With PET-OMat-S (machine-learned potential), we obtain for Y4AuZn2Al (space group R-3m) a bulk modulus K of 64 GPa.

Calculations on K2MgGeO4 (space group I-4) with HSE06+BSE yield a binding energy of the lowest Q = 0 exciton of 0.855 eV and an index of refraction at 589 nm (excitons included) of 1.754.

With GGA-PBEsol, we obtain for Mg6InSn (space group P-6m2) a DOS within ~0.2 eV of EF of 0.377 states/eV per atom, a GH of 17.71 GPa, a Young's modulus (Voigt–Reuss–Hill average) of 46.79 GPa, a C11 of 77.13 GPa, a C12 of 34.18 GPa and a C13 of 23.05 GPa.

With PET-OMAD-S (machine-learned potential), we obtain for ordered GaAs0.8Sb0.2 (space group Imm2) a lowest zone-center optical phonon frequency (negative if imaginary) of 55.35 cm-1, an average κL at 300 K of 17.67 W/mK and an orientation-averaged phonon thermal conductivity at 300 K for isotopically pure material of 17.91 W/mK.

With LDA, we obtain for ZrCdGa2 (space group P4/mmm) a DOS within ~0.2 eV of EF of 0.289 states/eV per atom and a Fermi-surface average of vF of 7.878 10⁵ m/s.

With r²SCAN, we obtain for Tl2FBr (space group R-3m) an average electron effective mass of 0.30 m0.

Calculations on Nb4CP2N (space group P-3m1) with vdW-DF3-opt2 yield a DOS within ~0.2 eV of EF of 0.453 states/eV per atom.

Calculations on Ca3Al (space group P-6m2) with LDA yield a DOS within ~0.2 eV of EF of 1.169 states/eV per atom and a Fermi-surface average of vF of 2.537 10⁵ m/s.

Calculations on Cs2SrMgI2Br4 (space group I4/mmm) (constrained to the Cs2CaMgI2Br4 lattice) with DD-r²SCANH yield a calculated band gap of 6.60 eV.

With GGA-PBEsol, we obtain for Y3LuZn2In2 (space group I4mm) a bulk modulus K of 68 GPa.

With HSE12s, we obtain for half-Heusler LiAlGe a volume per atom of 17.8 A^3/atom. In experiments on it, the volume is 17.81 Å³/atom (293 K, diffraction).

With GGA-PBEsol, we obtain for K2Li2SSe (space group P4mm) (remark: without LO-TO splitting) a highest optical phonon frequency at Γ of 389 cm-1.